Calculated properties

AlInP2 (space group #26) by the Wannier-Mott model (on r2SCAN's masses and permittivity) -> radius of the exciton by the Wannier-Mott model 25.2 Å, binding energy of the exciton by the Wannier-Mott model 0.034 eV
Be3Li4Na3Cl13 (space group #173) by PBEsol -> largest longitudinal piezoelectric stress coefficient 0.16 C/m², largest longitudinal piezoelectric strain coefficient 7.1 pC/N, largest longitudinal piezoelectric voltage coefficient 128.9 mV m/N, largest piezoelectric shear coefficient 14.5 pC/N, hydrostatic piezoelectric coefficient 7.4 pC/N, largest coupling of a longitudinal thickness vibration 1.7 %
Cd2Ru(CN)6 (space group P-31m) by r2SCAN+rVV10 -> static dielectric constant 6.7
Cs2HfCl6 (space group P63mc) by DD-r2SCANH with spin-orbit coupling -> excess of the least direct gap over the band gap by DD-r2SCANH 0.00 eV
PtCaP (space group #109), wavelength: 800, thickness: 10 by PBEsol, for the best-conducting or the mean polarisation (remark: above a zero of ε1 at 1.65 eV that is too damped to count) -> energy of the lowest plasmon for the best-conducting or the mean polarisation 14.29 eV
Al3BeTaC4 (space group #164) by r2SCAN -> formation energy -0.17 eV per atom
NiCsI3 (space group #194) by HSE06 -> calculated least direct gap 2.60 eV; vs experimental value: optical gap = 1.47 eV (powder, diffuse reflectance)
Rh2YLu (space group #225) by r2SCAN -> formation energy -0.94 eV per atom